Calculated properties

Formula  Space group  Theory  Result  experiment
LaSnGe  No. 63  r2SCAN  ω_p 4.64 eV; Fermi-surface rms average of v_F 6.08 ×10⁵ m/s; interconnect figure of merit ρλ 15.3 ×10⁻¹⁶ Ω m²; plasma frequency along the direction where it is lowest 2.71 eV; largest principal plasma frequency 5.51 eV; product of bulk resistivity and mean free path (ρ_0λ) along the optimal axis 11.3 ×10⁻¹⁶ Ω m²  -
Rh4BiSb12  No. 204  r2SCAN  ⟨V_Bader⟩(Rh) 19.2 Å³; ⟨V_Bader⟩(Bi) 28.7 Å³; ⟨V_Bader⟩(Sb) 25.6 Å³  -
KCdPuCl6  No. 163  r2SCAN+U  EFG tensor eigenvalue V_zz for K -0.22 ×10²¹ V/m²; K-site field-gradient asymmetry parameter 0.43; unsigned quadrupole coupling constant (QCC) of K 0.324 MHz; highest nuclear quadrupole resonance frequency of potassium 0.167 MHz; EFG tensor eigenvalue V_zz for Cd -0.30 ×10²¹ V/m²; Cd-site field-gradient asymmetry parameter 0.60  -
FrRbH2  No. 123  r2SCAN+rVV10  EFG tensor eigenvalue V_zz for Fr 0.137 ×10²¹ V/m²; Fr-site field-gradient asymmetry parameter 0.00; EFG tensor eigenvalue V_zz for Rb 0.33 ×10²¹ V/m²; Rb-site field-gradient asymmetry parameter 0.00; unsigned quadrupole coupling constant (QCC) of Rb 1.07 MHz; highest nuclear quadrupole resonance frequency of rubidium 0.537 MHz  -
Ac2AgO4  No. 139  r2SCAN  interband part of Im ε(ω) at a photon energy of 0.5 eV 0.00; interband part of Im ε(ω) at a photon energy of 0.75 eV 0.29; interband part of Im ε(ω) at a photon energy of 1 eV 0.18; interband part of Im ε(ω) at a photon energy of 1.25 eV 0.31; interband part of Im ε(ω) at a photon energy of 1.5 eV 0.66; interband part of Im ε(ω) at a photon energy of 2 eV 0.51  -
iron diiodide (FeI2)  No. 12  r2SCAN+U+rVV10  largest sphere-integrated spin magnetic moment 3.63 μ_B  FeI2 (CdI2 type, P-3m1): ordered moment = 3.7 μB (for Fe)
CuAu6Zn5  No. 65  r2SCAN  shear modulus G 20.5 GPa; modulus of elasticity 58.5 GPa; Poisson's ratio 0.43; ρ 14.1 g/cm3; bulk modulus 139 GPa; universal anisotropy 21  -
bcc elemental terbium  -  r2SCAN  average volume per atom 32.5 A^3/atom  volume = 32.48 Å³/atom (diffraction)
SrSc2Ir9  R-3m  r2SCAN  ρλ product along the least favorable axis 14.2 ×10⁻¹⁶ Ω m²  -
Cs2Nb4O11  Imma  r2SCAN+SOC  spin splitting ΔE_VB 0.00 meV; valence-band spin-splitting constant 0.00 eV Å; spin splitting of the conduction band 0.00 meV; linear spin-splitting coefficient of the conduction band 0.00 eV Å  -
Lu2MgWO6  P1  HSE06  max abs(m) in W atomic spheres 0.85 μ_B  -
CsCe2Br7  No. 62  r2SCAN+U  shear modulus G 5.5 GPa; modulus of elasticity 14.6 GPa; Poisson's ratio 0.32; ρ 4.31 g/cm3; bulk modulus 10.5 GPa; universal anisotropy 4.6  -
RbGdTe2  No. 166  r2SCAN+rVV10  mean net atomic charge of Rb from Bader analysis 0.78 e; mean net atomic charge of Gd from Bader analysis 1.78 e; mean net atomic charge of Te from Bader analysis -1.28 e  -
IrZn3  No. 139  r2SCAN  electron occupation of the 5d subshell per iridium atom 8.6; iridium 5d band centre (filled states only, Fermi level at zero) -2.51 eV; electron occupation of the 3d subshell per zinc atom 10; zinc 3d band centre (filled states only, Fermi level at zero) -7.42 eV  -
ZrInSn  No. 63  r2SCAN  stiffness matrix element C44 45.7 GPa; stiffness matrix element C55 91.4 GPa; stiffness matrix element C66 60.9 GPa  -
Mg2Pd9Sb  No. 123  r2SCAN  ρλ product along the least favorable axis 13.8 ×10⁻¹⁶ Ω m²  -